Computed values

When tetragonal SiGe [No. 91] is calculated with DFT-LDA, the mean atomic volume is 20.9 A^3/atom.

When Sc3S4 [C2/m] (-2.25% biaxial strain in the (010) plane) is calculated with AM05, the average DOS within approximately ±0.2 eV of the Fermi level is 0.289 states/eV per atom.

When Al6N5As [R3] is calculated with WC (remark: doubtful: it includes the strain energy of another functional's geometry), the heat of formation is -1.11 eV per atom.

When monoclinic ScCsH₂P₂O₈ [No. 14] is calculated with r2SCAN+D3(BJ), the mean atomic volume is 12.7 A^3/atom. In the lab, ScCsH2P2O8 (P21/c) shows a volume of 12.88 Å³/atom (295 K, diffraction).

When tetragonal Au₂KP [No. 122] ((001) biaxial strain, ε = +1.5%) is calculated with r2SCAN meta-GGA, the a is 5.880 angstrom, the unit cell dimension c is 14.41 angstrom, the ρ is 6.185 g/cm^3, the mean distance to the closest neighbouring atom is 2.652 angstrom, the smallest first-neighbour distance of potassium is 3.612 angstrom and the longest K bond length in the first coordination shell is 4.158 angstrom.

We ran r2SCAN meta-GGA on Ba3ScMn2O9 [P-3m1] and found that its mean atomic volume is 12.7 A^3/atom.

When monoclinic PdGd₄O₇ [No. 12] is calculated with SevenNet-0 (machine-learned potential), the bulk modulus B is 121 GPa.

When rhombohedral boron nitride is calculated with BEEF-vdW (remark: doubtful: it relaxed to a cell whose proportions differ from the given one's by over 8%), the mean atomic volume is 9.9 A^3/atom. In the lab, BN (F-43m) shows a volume of 5.91 Å³/atom (diffraction).